Computed values

1. GeTe, isolated sheet: LAK ionization potential 3.76 eV
2. VMnAs [P4/nmm, tetragonal], (100)-plane biaxial strain: +2.25%: MS2 (remark: doubtful: the cells may differ in a second way, such as a distortion that only some of them made, so their differences needn't come from the stated change) density of states within about 0.2 eV of the Fermi level 0.770 states/eV per atom, spin polarisation near the Fermi level 10.63 %, largest spin moment on one atom 3.229 μB
3. HgCdS2 [P63mc]: DFT-LDA computed band gap 0.30 eV
4. Fe3Al [Fm-3m]: DFT (r2SCAN) (remark: doubtful: the average over energy may be far from the value at the Fermi level itself, and can even change the other way) density of states within about 0.2 eV of the Fermi level 0.955 states/eV per atom, spin polarisation near the Fermi level -64.41 %
5. rutile SnO2 [P42/mnm]: DFT (r2SCAN) computed band gap 1.72 eV [lab value: band gap 3.47 eV (298 K)]
6. HfGeSiN4 [Pm]: DFT (PBE) (remark: doubtful) hole mass (harmonic mean over directions) 1.665 m_e
7. Si2GeO6 [C222, orthorhombic], (001)-plane biaxial strain: +0.75%: rigid-ion Morse (force field) volume 15.0 Å³ per atom
8. trigonal Te [P3121], +0.8% biaxial strain in the (0001) plane: PBE+D3(BJ) volume 32.4 Å³ per atom [lab value: unstrained Te (P3121): volume 33.99 Å³/atom (diffraction)]
9. AlGaN2 [P4/mmm], -0.5% uniaxial strain along [110]: DFT (r2SCAN) static dielectric constant 29.1
10. HfMo2N3 [P-6m2, hexagonal]: DFT-LDA (remark: doubtful: it includes the strain energy of another functional's geometry) formation energy -1.30 eV per atom
11. InSb-I: PET-OMAD-S (machine-learned potential) Vickers hardness (empirical estimate) 3.538 GPa, longitudinal speed of sound in a polycrystal 3.751 km/s, transverse speed of sound in a polycrystal 2.031 km/s, elastic Debye temperature 207.1 K [lab value: Knoop hardness 223 kgf/mm² (zincblende, 300 K), longitudinal speed of sound 3.66 km/s (298 K), transverse speed of sound 1.91 km/s (293 K), Debye temperature 200 K (zincblende, 0 K)]
12. Ge3S4Se2 [P-3m1, trigonal]: DFT (PBE) computed band gap 0.00 eV